crystal & symmetry & case & method & remark & result & measured \\
\hline
Nb6AsP5 & C2 & Ti substituting for Nb (site 4 of 4), 1 in 30 & r2SCAN meta-GGA & - & energy of substitution -0.19 eV & - \\
SrAu$_2$Ge$_2$ & Fmmm & - & r2SCAN meta-GGA & - & average volume per atom 21.4 A^3/atom & SrAu2Ge2 (I4/mmm): volume = 21.05 Å³/atom (diffraction) \\
W$_2$MoS$_5$Te & Cm & 2D sheet, 1 layer & PBE+D3(BJ) & - & formation energy -0.70 eV atom⁻¹ & - \\
Sc$_2$Ge$_2$S$_5$ & P$\bar{3}$m1 & - & DFT-LDA & - & conduction-band effective mass 0.36 m₀ & - \\
Si$_2$CGe & P$\bar{4}$m2 & P substituting for Ge, 1 in 8 & DFT-LDA & - & average DOS within approximately ±0.4 eV of the Fermi level 0.130 states/eV per atom & - \\
PtCuAl$_4$ & I422 & neutral Al monovacancy, 24-atom cell & DFT (PBEsol) & - & average DOS within approximately ±0.4 eV of the Fermi level 0.380 states/eV per atom & - \\
Mg$_2$ScTa & Pmm2 & Nb substituting for Ta, 25% Nb & DFT (PBEsol) & - & average DOS within approximately ±0.4 eV of the Fermi level 0.939 states/eV per atom & - \\
PbSn$_3$O$_4$ & Pmm2 & - & MACE-MPA-0+D3(BJ) (machine-learned potential) & - & average volume per atom 18.5 A^3/atom & - \\
Sc5InN6 & Cmmm & neutral Sc vacancy (site 3 of 3), 24-atom cell, from the pure elements & DFT (PBE) & - & formation energy 8.91 eV & - \\
tetragonal scheelite bismuth vanadate & - & - & optB86b-vdW & - & calculated minimum direct energy gap 2.198 eV & - \\
wurtzite SiGe & P63mc & (11-20) surface, 11.9 Å film, hydrogen-capped & r2SCAN meta-GGA & - & calculated band-gap energy 1.44 eV & Si0.5Ge0.5 (alloy, amorphous): optical gap = 1.43 eV (film, hydrogenated a-Si,Ge:H, about 50 at.% Ge, magnetron sputtered, Tauc plot) \\
In$_3$Ga$_2$P$_2$As$_3$ & R3m & - & r2SCAN meta-GGA & - & formation energy -0.38 eV atom⁻¹ & - \\
4H-SnS2 & P63mc & sheet, 1 layer & DFT-LDA & - & electron affinity χ 5.44 eV & SnS2 (P-3m1): electron affinity = 4.16 eV (single crystal, 300 K, slight surface contamination, possible band bending, XPS and IPES) \\
H$_2$MnO$_2$ & C2/m & neutral H self-interstitial, 30-atom cell & DFT-LDA & - & calculated max. energy gap near E$_F$ 0.494 eV; calculated occupied-unoccupied gap 0.000 eV & - \\
CaCu5-type LaCu$_5$ & - & neutral Cu self-interstitial, 36-atom cell & r2SCAN meta-GGA & - & average DOS within approximately ±0.4 eV of the Fermi level 0.526 states/eV per atom & - \\
Ti$_2$TaN$_3$ & P$\bar{3}$m1 & neutral Ta monovacancy, 48-atom cell & DFT (PBEsol) & - & average DOS within approximately ±0.4 eV of the Fermi level 0.390 states/eV per atom & - \\
Cd2AsI & P3m1 & sheet, 1 layer & HSE06 hybrid DFT & - & calculated band-gap energy 1.07 eV & - \\
Ti$_3$AlN$_4$ & P3m1 & neutral Al monovacancy, 32-atom cell & DFT (PBEsol) & - & mean radial displacement of the defect's first coordination shell (positive outward) 0.329 angstrom; largest host-atom relaxation distance 0.846 angstrom & - \\
PbSnO$_2$ & P4mm & 2D sheet, 3 layers & rev-vdW-DF2 & - & cleavage energy 0.66 J m⁻² & - \\
Ba2GeSi & - & (010) film, about 8 Å thick (on the ordered crystal's own axes), with As for the outermost Si & DFT (PBE) & - & vacuum work function 3.13 eV & - \\
HfMo$_2$S$_6$ & - & 2D sheet & PET-OMAD-S (machine-learned potential) & - & maximum zone-centre phonon frequency ω$_{max}$ of the modelled cell 379.8 cm-1 & - \\
OsCoSb$_4$ & P2/m & (110) facet, 5.6 Å film & DFT-LDA & - & average distance from each atom to its closest neighbor 2.480 angstrom; z$_{max}$ − z$_{min}$ of the slab's atomic positions 3.287 angstrom; minimum atomic pair distance r$_{min}$ 2.445 angstrom & - \\
HfZr$_3$CN$_3$ & Pmmm & Ti substituting for Hf, 1 in 4 & r2SCAN+SOC & - & average DOS within approximately ±0.4 eV of the Fermi level 0.306 states/eV per atom & - \\
Hf3WO8 & Cmmm & - & DFT (PBE) & doubtful & average DOS within approximately ±0.4 eV of the Fermi level 0.522 states/eV per atom & - \\
WGeSi & Cmcm & - & DFT (PBEsol) & - & cell length a 4.611 angstrom; b lattice parameter 8.010 angstrom; lattice parameter c 4.604 angstrom; ρ$_{calc}$ 11.12 g/cc; average distance from each atom to its closest neighbor 2.633 angstrom; minimum atomic pair distance r$_{min}$ 2.632 angstrom & - \\
zinc chloride & R$\bar{3}$m & 2D sheet, 1 layer & PET-OMat-S+D3(BJ) (machine-learned potential) & - & cleavage energy 0.21 J m⁻² & - \\
InGaSSe & R3m & sheet, 1 layer & r2SCAN+D4 & doubtful & IP 6.11 eV & - \\
ordered AlTe$_{0.5}$Se$_{0.5}$ & R3m & 2D sheet, 1 layer & HSE06@PBE & doubtful & IP 5.57 eV & - \\
RuPdNiSi$_6$ & I4mm & (100) facet, 7.8 Å film & DFT (PBE) & - & average DOS within approximately ±0.2 eV of the Fermi level 0.279 states/eV per atom & - \\
aluminum sulfide & R$\bar{3}$c & (0001) facet, 5.4 Å film & DFT-LDA & - & electron affinity χ 4.20 eV & - \\
HfNi$_2$Si$_2$ & I4/mmm & - & WC & - & average DOS within approximately ±0.2 eV of the Fermi level 0.515 states/eV per atom & - \\
LuPtSn & P$\bar{6}$2m & - & r2SCAN meta-GGA & - & calculated band-gap energy 0.00 eV & - \\